DFT results

orthorhombic lanthanum tantalate, Te on the Ta site (Te_Ta), substituted fraction x = 1/4; HSE06 (remark: doubtful: two programs disagree under PBEsol); substitution energy E_sub: 8.5 eV
tetragonal Al₅LiS₄Se₄ (P4̄2m); SCAN+rVV10; average electron effective mass: 0.47 m_e
tetragonal Al₄Ge₂La₂Ni (I4/mmm), Ca on the La site (Ca_La), substituted fraction x = 1/8; WC; average DOS within approximately ±0.4 eV of the Fermi level: 0.439 states/eV per atom
tetragonal AgHfPd₂ (P4/mmm), Zr on the Hf site (Zr_Hf), substituted fraction x = 1/8; r2SCAN+SOC; average DOS within approximately ±0.4 eV of the Fermi level: 0.338 states/eV per atom
cubic titanium arsenide(001) slab (P2₁3), 5.0 Å thick; PBEsol; E_surf: 0.6 J/m²
rhombohedral Al₂Ti₃W₃(101̄0) slab (R32), 10.2 Å thick; HSE06; calculated energy gap: 0.0 eV
tetragonal AuP₄Sn₅(100) slab (I4/mmm), 7.8 Å thick; HSEsol; WF: 4.7 eV
rhombohedral Ba₂Ga₆PdPt(112̄0) slab (R3̄m), 6.5 Å thick; r2SCAN; WF: 3.6 eV
Ta2WRu (Fm-3m), neutral W vacancy, 32-atom cell; N12; average DOS within approximately ±0.4 eV of the Fermi level: 0.450 states/eV per atom
Ba3Ag5 (Cmcm); PBEsol; lowest zone-center optical phonon frequency (negative if imaginary): 25.67 cm-1
trigonal Mg₄NiO₈Zn₃ (P3m1); HSE06; largest local magnetic moment (spin contribution): 1.700 Bohr magnetons
monoclinic Bi₄CeLaLi₆ (C2/m); HSE06 (remark: doubtful: it includes the strain energy of another functional's geometry); E_form: -0.9 eV atom⁻¹
triclinic Fe₄P₁₀Se₂Y (P1), long dopant–dopant distance; PET-OMAD-S (machine-learned potential); defect pairing energy (negative when pairing is favourable): 0.133 eV
tetragonal ordered Fe₃Sn₀.₅Si₀.₅ (P4/mmm), Sb on the Sn site (Sb_Sn), substituted fraction x = 1/4; PBEsol; lattice constant a: 3.962 Å; unit-cell parameter c: 5.972 Å; average distance from the impurity site to the 14 nearest atoms: 2.688 Å; ΔV_atom/V_atom: -0.234 %
trigonal Au₂In₂Sn (P3̄m1), Li on the Au site (Li_Au), substituted fraction x = 1/12; r2SCAN+SOC; average DOS within approximately ±0.4 eV of the Fermi level: 0.368 states/eV per atom
monoclinic Al₂Au₅Zn₂ (C2/m); vdW-DF2 (remark: doubtful: it includes the strain energy of another functional's geometry); E_form: -0.1 eV atom⁻¹
MnZrS3 (P21/m), (001) surface, 14.4 Å film; LDA; average DOS within approximately ±0.2 eV of the Fermi level: 0.226 states/eV per atom; spin polarization around the Fermi energy: 25.34 %; largest local magnetic moment (spin contribution): 4.191 Bohr magnetons
orthorhombic GaSb₃SnZn(010) slab (Imm2), 8.9 Å thick; HSE06; calculated energy gap: 0.5 eV
monoclinic Pd₂PtSe₂Te₄ (Cm), Cl on the Se site (Cl_Se) (next to 3 Pd), substituted fraction x = 1/6; PBEsol; substitution energy E_sub: -0.1 eV
rhombohedral GeN₃Sr₃ (R3̄); r2SCAN; lattice constant a: 9.676 Å; unit-cell parameter c: 9.802 Å [observed: a = 9.665 Å (single crystal, single-crystal X-ray diffraction)]
rhombohedral InSnTe (R3̄m), 2D form, thickness of 2 layers; rev-vdW-DF2 (remark: doubtful: the gap is so narrow that the bands may be crossed or inverted); calculated Eg (direct): 0.027 eV
MnB (Cmcm), (001) surface, 13.2 Å film; HSEsol; magnetic moment per atom: 1.3 μB per atom
NiAg2Al5 (R3m); EAM (force field); atomic volume: 16 Å^3/atom
tetragonal Ag₃AuSc₂ (P4mm), Pb on the Ag site (Pb_Ag) (next to 5 Ag and 5 Sc), substituted fraction x = 1/12; PBEsol; substitution energy E_sub: 0.3 eV